Computed values

Pt4Ni3Ga (I4/mmm) / DFT (PBEsol) / ΔHf: -0.3 eV/atom
Mg1 Sc1 Zr1 (No. 107) / DFT (r2SCAN) / ΔHf: -0.1 eV/atom
C4H5F2NO2 (No. 14), at 4.5 GPa / r2SCAN+D3(BJ) (remark: doubtful) / reciprocal of the direction-averaged inverse hole effective mass: 7.161 m_e
As3 Cd2 Ge2 P1 (No. 5) / DFT (PBEsol) / ΔHf: -0.1 eV/atom
Ag1 Ir1 S2 (No. 164), lattice fixed to that of NaIrS2 / r2SCAN+D3(BJ) / computed VBM–CBM gap: 0.7 eV
SrScS2 (R-3m), on the lattice of CaScS2 / hybrid DFT (HSE06) / B0: 108 GPa
C1 Ge4 Si1 (No. 156) / DFT (r2SCAN) / average DOS within approximately ±0.2 eV of the Fermi level: 0.083 states/eV per atom
Al2 As1 In1 P2 (No. 44) / DFT (r2SCAN) / cell volume per atom: 23 Å3/atom
C1 F1 N1 (No. 129) / HSE06+D3 / cell volume per atom: 18 Å3/atom
Al4 Ge1 S10 Zr1 (No. 38) / DFT (PBEsol) / computed VBM–CBM gap: 0.6 eV
beta-berlinite (AlPO4), under biaxial strain of -1% in the (0001) plane / SevenNet-0 (machine-learned potential) / cell volume per atom: 14 Å3/atom [experiment: unstrained AlPO4 (P3121): volume 12.86 Å³/atom (diffraction)]
S2 Se1 Zn3 (No. 115) / MACE-MPA-0 (machine-learned potential) / cell volume per atom: 21 Å3/atom
Al5 Mn4 Ni1 (No. 123), under biaxial strain of +1% in the (100) plane / DFT (r2SCAN) / lattice parameter c: 17.64 Å / theoretical density: 5.165 g/cm³ / mean nearest-neighbour distance: 2.604 Å / minimum distance from Al to its nearest neighbors: 2.486 Å / distance from aluminum to the furthest atom in its first coordination sphere: 2.764 Å / lattice strain Δd/d0 of the (100) planes: -0.400 %
Co1 Hf5 Os4 (No. 123), under biaxial strain of +1.5% in the (001) plane / PBEsol+SOC / average DOS within approximately ±0.2 eV of the Fermi level: 0.355 states/eV per atom
Nb11W (Immm), -0.75% uniaxial strain along [010] / hybrid DFT (HSE06) / average DOS within approximately ±0.4 eV of the Fermi level: 1.096 states/eV per atom
As1 Ba2 Bi1 Zn1 (No. 11), under biaxial strain of -1% in the (010) plane / hybrid DFT (HSE06) / computed smallest valence-to-conduction band gap at the same k-point: 0.837 eV / strain energy: 1.356 meV atom⁻¹ / mean biaxial stress (tension positive): -0.543 GPa